Simulation summary

lanthanum copper aluminum oxide La4CuAlO8 [C2/m], -1.2% (010) biaxial strain / PBEsol (remark: doubtful: the gap is so narrow that the bands may be crossed or inverted) / computed Eg (direct): 0.159 eV
scandium aluminum gallium arsenide Sc2AlGaAs4 [P4/mmm] / PET-MAD-S 1.6 (machine-learned potential) / lowest zone-centre optic mode frequency (negative when imaginary): -40.26 cm^-1
Ba2SrZr3O9 [Amm2] / PBE (remark: doubtful) / orientationally averaged effective hole mass (harmonic average): 1.304 m_0
sodium vanadium fluoride NaVF4 [P21/c] / PBE+U / cell volume per atom: 14 Å^3/atom
Mn2Co3Ni3 intermetallic [Pmm2] / PET-OMat-S (machine-learned potential) (remark: without LO-TO splitting) / highest-frequency Γ mode without LO–TO splitting: 284 cm^-1
hafnium titanium niobium silicide HfTi2NbSi4 [Pmmm] / r2SCAN / lattice parameter along the a axis: 3.657 angstrom / b-axis lattice constant: 4.497 angstrom / cell parameter along the c axis: 7.567 angstrom / mass density: 6.398 g/cm^3 / mean NN distance: 2.620 angstrom / shortest Nb nearest-neighbour distance: 2.605 angstrom
SnPtS4 [P-3m1] / PBE+D3(BJ) / E_form: -0.5 eV/atom
Lu4HfO4Se4 [C2/m] / MACE-MPA-0 (machine-learned potential) / E_form: -2.8 eV/atom
YAu2Tl intermetallic [Fm-3m] / MACE-MPA-0 (machine-learned potential) / lowest zone-centre optic mode frequency (negative when imaginary): 57.90 cm^-1
Ta3WN4 [Imm2] / r2SCAN / maximum first-shell Ta–neighbour separation r_max: 2.231 angstrom
K3RbF4 [Cmmm] / PBE / computed Eg (direct): 5.799 eV
cadmium mercury zinc sulfide Cd2HgZnS4 [P3m1], +1.6% (0001) biaxial strain / PBE+D3(BJ) / electron band mass: 0.09 m_0
PtNiAl2 intermetallic [P4/mmm] / CHGNet 0.3.0 (machine-learned potential) (remark: without LO-TO splitting) / highest-frequency Γ mode without LO–TO splitting: 329 cm^-1
FeCo3Ni intermetallic [R3m] / r2SCAN / density of electronic states g(E) within roughly 0.2 eV on either side of the Fermi level: 0.795 states/eV per atom / spin polarisation of the electronic states near the Fermi level: -67.35 % / largest local magnetic moment (spin contribution): 2.827 μ_B
scandium gallium aluminum oxide ScGaAl2O6 [Cm] / PBE / cell volume per atom: 11 Å^3/atom
In4Al2N3As3 [Pmm2], -2% (001) biaxial strain / PBEsol / lattice parameter along the a axis: 3.553 angstrom / b-axis lattice constant: 3.837 angstrom / cell parameter along the c axis: 16.64 angstrom / mass density: 5.710 g/cm^3 / mean NN distance: 2.219 angstrom / shortest As nearest-neighbour distance: 2.417 angstrom
sodium chromium oxide NaCrO2 [C2/m], -4.5% (001) biaxial strain / PBEsol / cell volume per atom: 9 Å^3/atom
cadmium mercury zinc sulfide CdHgZnS3 [P3m1] / HSE06 / computed band gap: 1.2 eV
Ti4Ta4CN7 [Amm2] / PBE (remark: doubtful: it includes the strain energy of another functional's geometry) / E_form: -1.5 eV/atom
L12 Fe3Pt [Pm-3m], +1% uniaxial strain along [001] / LDA / magnetic moment: 1.9 μ_B/atom; vs observed: unstrained Fe0.75Pt0.25 (alloy, Fm-3m): saturation moment per atom = 2.27 μB (experiment)
MnCoNi2 [F-43m] / r2SCAN / magnetic moment: 1.7 μ_B/atom
sodium lithium bromide Na3LiBr4 [P-43m] / HSE06@PBE / computed band gap: 5.4 eV
PtNiGeSi [Pm] / PBEsol / density of electronic states g(E) within roughly 0.2 eV on either side of the Fermi level: 0.365 states/eV per atom
hafnium zirconium tantalum sulfide HfZrTa2S8 [P2/m], uniaxial strain ε = -3% along [010] / PBE+D3(BJ) / lattice parameter along the a axis: 6.043 angstrom / b-axis lattice constant: 3.343 angstrom / cell parameter along the c axis: 11.54 angstrom / mass density: 6.328 g/cm^3 / mean NN distance: 2.475 angstrom / shortest S nearest-neighbour distance: 2.463 angstrom
cadmium lead arsenide CdPbAs2 [Aem2] / SCAN (remark: doubtful: it includes the strain energy of another functional's geometry) / E_form: 0.0 eV/atom
fcc Ag / PBE+SOC / density of electronic states g(E) within roughly 0.2 eV on either side of the Fermi level: 0.268 states/eV per atom / average Fermi velocity: 14.22 10⁵ m/s
TiTa8AlC6 [P-6m2], -2% uniaxial strain along [11-20] / PBE (remark: doubtful: the cells may differ in a second way, such as a distortion that only some of them made, so their differences needn't come from the stated change) / mean NN distance: 2.276 angstrom / shortest Ti nearest-neighbour distance: 2.950 angstrom
SnGeBi2Te5 [R3m], -1% (0001) biaxial strain / rev-vdW-DF2 / εzz (z normal to the (0001) plane): 0.902 %
InAl3PAs3 [R3m] / PBE / lattice parameter along the a axis: 4.090 angstrom / cell parameter along the c axis: 80.28 angstrom / mass density: 3.868 g/cm^3 / mean NN distance: 2.475 angstrom
tungsten molybdenum sulfide WMo2S6, 2D sheet, biaxial strain ε∥ = +3.6% / RPBE+SOC / orientationally averaged effective hole mass (harmonic average): 1.865 m_0
CdSn2Se2Te [C2], C2 ordering, 50% unlike pairs / PET-OMat-S (machine-learned potential) / frequency of the highest optical mode at Γ in the computed cell: 135.1 cm^-1 / total energy with respect to the Imm2-ordered phase: -1.800 meV atom⁻¹
RuIn3 [P42/mnm] / PBEsol / cell volume per atom: 22 Å^3/atom